Calculated properties

* Sc<sub>2</sub>Se<sub>2</sub>Te, freestanding sheet, in-plane strain: +1.2%, biaxial: MACE-MPA-0+D3(BJ) (machine-learned potential) softest optical mode frequency at q = 0 (negative if unstable) 58.26 cm-1
* α-MgCl2 (R-3m): PBE+D2 volume per atom 22.8 Å^3/atom [measured: volume 21.88 Å³/atom (diffraction)]
* GaAlNSb (Pmm2): r2SCAN volume per atom 18.4 Å^3/atom
* SrMg<sub>5</sub>EuSi<sub>3</sub> (P4mm, no. 99): PBE+U volume per atom 23.9 Å^3/atom
* RuCuAl<sub>2</sub> (Cmme, no. 67): MACE-MPA-0 (machine-learned potential) softest optical mode frequency at q = 0 (negative if unstable) 101.7 cm-1
* Y3Si6N11 (P4bm), -0.75% biaxial strain in the (110) plane: PBEsol hole eff. mass (directional harmonic avg.) 1.536 m_0, strain energy per atom 1.558 meV/atom, mean in-plane stress σ<sub>∥</sub> (positive = tensile) -2.657 GPa
* LiVAsO5 (Pnma): PBE unit-cell parameter a 7.689 Å, unit cell dimension b 6.530 Å, lattice constant c 7.560 Å, density ρ 3.724 g/cm³, nearest-neighbor distance averaged over all atoms 1.742 Å, shortest Li nearest-neighbour distance 2.047 Å [measured: a = 7.592, b = 6.471, c = 7.422 Å (diffraction, on the paper's own axes)]
* ordered W<sub>0.5</sub>Mo<sub>0.5</sub>O<sub>3</sub> (Cmcm, no. 63), Cmcm ordering, 67% unlike pairs: revPBE (remark: doubtful: it includes the strain energy of another functional's geometry) total energy with respect to the Pmm2-ordered phase 2.295 meV/atom
* ordered In<sub>0.5</sub>Al<sub>0.5</sub>Sb (P-4m2, no. 115), under uniaxial strain of +0.5% in the [100] direction: PET-MAD-S 1.6 (machine-learned potential) softest optical mode frequency at q = 0 (negative if unstable) 48.93 cm-1
* NaYSn<sub>2</sub>O<sub>6</sub> (P4/mmm, no. 123): PBEsol unit-cell parameter a 3.982 Å, lattice constant c 8.108 Å, density ρ 5.752 g/cm³, nearest-neighbor distance averaged over all atoms 2.159 Å
* L12 PtNi3 (Pm-3m), at 8 GPa: LDA softest optical mode frequency at q = 0 (negative if unstable) 172.4 cm-1
* Na<sub>2</sub>Ge<sub>2</sub>Se<sub>5</sub> (Cmcm, no. 63), under uniaxial strain of -2.4% in the [010] direction: PBEsol strain energy per atom 0.812 meV/atom, uniaxial stress σ (positive in tension) -0.321 GPa